First-principles data

According to PBEsol, 10H-ZnS (+1.5% biaxial strain in the (0001) plane, other dimensions held) has an electron effective mass m* of 0.16 m_0. When unstrained ZnS (phase not stated) is measured, the electron mass is 0.28 m_e (at Γ).
At the PBEsol level, GaScO3 (space group Cm) shows an electron effective mass m* of 0.41 m_0.
At the LDA level, Zn3Cd2S3Se2 (space group R3m, no. 160) (-1.6% biaxial strain in the (0001) plane) shows an electron effective mass m* of 0.11 m_0.
According to rSCAN, BaPO3 (space group P21/c, no. 14) (+3% uniaxial strain along [100], other dimensions held) has an electron effective mass m* of 1.44 m_0.
At the LDA level, Ba2OTe (space group R-3m) shows an electron effective mass m* of 0.43 m_0.
According to mBJ, Sn2Ca3O7 (space group Cmcm, no. 63) has an electron effective mass m* of 0.58 m_0.
At the PBE+D3(BJ) level, ordered SnS1.5Se0.5 (space group Pmc21, no. 26) (+1.2% uniaxial strain along [010]) shows an electron effective mass m* of 0.33 m_0.
At the PBE level, ordered Ba0.5Ca0.5F2 (space group R-3m, no. 166) (+1.5% biaxial strain in the (11-20) plane, other dimensions held) shows an electron effective mass m* of 0.51 m_0.
At the PBEsol level, ordered Sn0.25Ge0.75O2 (space group Immm, no. 71) (+1.2% uniaxial strain along [010]) shows an electron effective mass m* of 0.21 m_0.
According to r²SCAN, Pb2Cs2Br3I3 (space group Pmmm, no. 47) (at 2 GPa) has an electron effective mass m* of 0.15 m_0.
According to r²SCAN, Mg4GeSiO8 (space group P3m1) (+0.8% uniaxial strain along [0001]) (remark: doubtful: the differences between the cells may be largely numerical noise or rounding) has an electron effective mass m* of 0.43 m_0.
According to PBEsol, ordered PtS1.75Te0.25 (space group R3m, no. 160) has an electron effective mass m* of 0.35 m_0.
At the AM05 level, InSc2Y2N5 (space group R3m, no. 160) (-3% biaxial strain in the (11-20) plane) (remark: doubtful) shows an electron effective mass m* of 0.31 m_0.
At the PBEsol level, InAlAg2Te4 (space group I-4, no. 82) shows an electron effective mass m* of 0.06 m_0.
At the LDA level, LiOH (space group P4/nmm, no. 129) (+2% biaxial strain in the (001) plane) shows an electron effective mass m* of 0.66 m_0.
At the PBE+D3(BJ) level, ZnPbSSe (space group P3m1, no. 156) (+0.75% uniaxial strain along [1-100]) (remark: doubtful: the gap is so narrow that the bands may be inverted) shows an electron effective mass m* of 0.11 m_0.
According to revPBE, ordered Hf0.75Zr0.25O2 (space group P-4m2, no. 115) has an electron effective mass m* of 1.04 m_0.
At the r²SCAN level, a sheet of SnO (+4.8% uniaxial strain along a shortest lattice vector, other dimensions held) shows an electron effective mass m* of 0.44 m_0.
According to LDA, GaPO4 (space group C2221) (-0.8% uniaxial strain along [010]) has an electron effective mass m* of 0.55 m_0.
According to PBE, TlAsI4 (space group Cmmm, no. 65) has an electron effective mass m* of 0.24 m_0.
According to PBEsol, MoW3Se6Te2 (space group Pmm2, no. 25) (+2% uniaxial strain along [001]) (remark: doubtful: the k-points may have missed a band edge, or a crossing of bands) has an electron effective mass m* of 0.62 m_0.
According to PBEsol, InAlPAs (space group P3m1) has an electron effective mass m* of 0.09 m_0.
According to PBE, MoSeTe (space group P-6m2) (remark: doubtful) has an electron effective mass m* of 0.47 m_0.
According to PBE, GaAlCu2O4 (space group P-3m1, no. 164) (-1.6% biaxial strain in the (10-10) plane) has an electron effective mass m* of 0.54 m_0.
At the r²SCAN level, calcite-type NiCO3 (+1% uniaxial strain along [11-20]) (remark: doubtful) shows an electron effective mass m* of 4.51 m_0.
At the BLYP level, Ba2Sc4ZrTiO12 (space group Pm) (remark: doubtful) shows an electron effective mass m* of 5.95 m_0.
According to PBE, Cd5S4Se (space group R3m) (at 6 GPa) has an electron effective mass m* of 0.12 m_0.
According to PBE+D3(BJ), Ga3SeS2 (space group C2/m, no. 12) (+1.6% biaxial strain in the (010) plane) has an electron effective mass m* of 0.17 m_0.
According to mBJ, GeZnSi2O6 (space group R3, no. 146) has an electron effective mass m* of 1.25 m_0.
At the PBEsol level, GaInSc2O6 (space group R3, no. 146) shows an electron effective mass m* of 0.38 m_0.
At the PBE level, wurtzite GaN (space group P63mc) (-1% uniaxial strain along [11-20]) shows an electron effective mass m* of 0.16 m_0. Experimentally, unstrained GaN (wurtzite, P63mc) has an electron mass of 0.2 m_e.
At the LDA (VWN) level, a sheet of MoSTe (+2% uniaxial strain along a shortest lattice vector, other dimensions held) shows an electron effective mass m* of 0.61 m_0.